Computed values

[r2SCAN+rVV10] NiTa₃Se in No. 123: average volume per atom = 17.0 A^3/atom
[r2SCAN+U] NiSrLiF₆ in No. 47: average volume per atom = 12.6 A^3/atom
[r2SCAN+rVV10] Fe₅AsS₄ in No. 85: average volume per atom = 18.6 A^3/atom
[r2SCAN+rVV10] Bi2CdO2Se2 in P42/nmc: average volume per atom = 20.6 A^3/atom
[r2SCAN+rVV10] Rb2In3 in I4/mmm: average volume per atom = 37.1 A^3/atom
[DFT-r2SCAN] thortveitite-type Mg2As2O7 in C2/m: average volume per atom = 11.8 A^3/atom [experimental value: volume = 11.77 Å³/atom (diffraction)]
[DFT-r2SCAN] PdCs₇P₂ in No. 63: average volume per atom = 75.7 A^3/atom
[DFT-r2SCAN] kesterite ZnAg₂GeS₄: average volume per atom = 21.5 A^3/atom